Ba2Gd2O5 in R-3m
functional: r²SCAN
atomic volume: 17.1 Å³ per atom

monoclinic Li$_{5}$Ag$_{5}$Cu$_{2}$Se$_{6}$ in C2
functional: r²SCAN
atomic volume: 19.1 Å³ per atom

orthorhombic AcPoCl in Pnma
functional: r2SCAN+rVV10
atomic volume: 32.0 Å³ per atom

monoclinic LiTi$_{2}$V$_{2}$O$_{6}$ in C2/m
functional: r²SCAN
atomic volume: 9.7 Å³ per atom

rhombohedral KSc$_{2}$InS$_{4}$ in R$\bar{3}$m
functional: r2SCAN+rVV10
atomic volume: 22.5 Å³ per atom

rhombohedral bismuth tribromide (BiBr$_{3}$) in R$\bar{3}$c
functional: r2SCAN+D4
atomic volume: 33.8 Å³ per atom
lab value: BiBr3 (C2/m): volume 36.37 Å³/atom (diffraction)

monoclinic CaCd(SeO$_{3}$)$_{2}$ in P2$_{1}$/c
functional: r²SCAN
atomic volume: 14.0 Å³ per atom

hexagonal RbAg$_{4}$As$_{2}$ in P6$_{3}$/mmc
functional: r2SCAN+rVV10
atomic volume: 22.8 Å³ per atom

SrPd2Hg in P63/mmc, no spin
functional: r²SCAN
atomic volume: 23.2 Å³ per atom

D022 VNi3 in I4/mmm
functional: PBE
atomic volume: 11.2 Å³ per atom
lab value: volume 11.31 Å³/atom (diffraction)

monoclinic Pt$_{3}$Th$_{2}$Cl$_{14}$ in C2/m
functional: PBE
atomic volume: 42.2 Å³ per atom

NaAlTe2 in I-42d
functional: HSEsol
atomic volume: 33.0 Å³ per atom

triclinic Sr$_{2}$NiRhO$_{6}$ in P1
functional: r²SCAN
atomic volume: 11.8 Å³ per atom

Mn6Pt7Ga2 in I4mm
functional: r²SCAN
atomic volume: 15.3 Å³ per atom

monoclinic Pb$_{2}$PdCl$_{6}$ in P2$_{1}$/c
functional: HSE06+D3
atomic volume: 24.9 Å³ per atom

NaLiTiO3 in C2/m
functional: HSE06
atomic volume: 10.0 Å³ per atom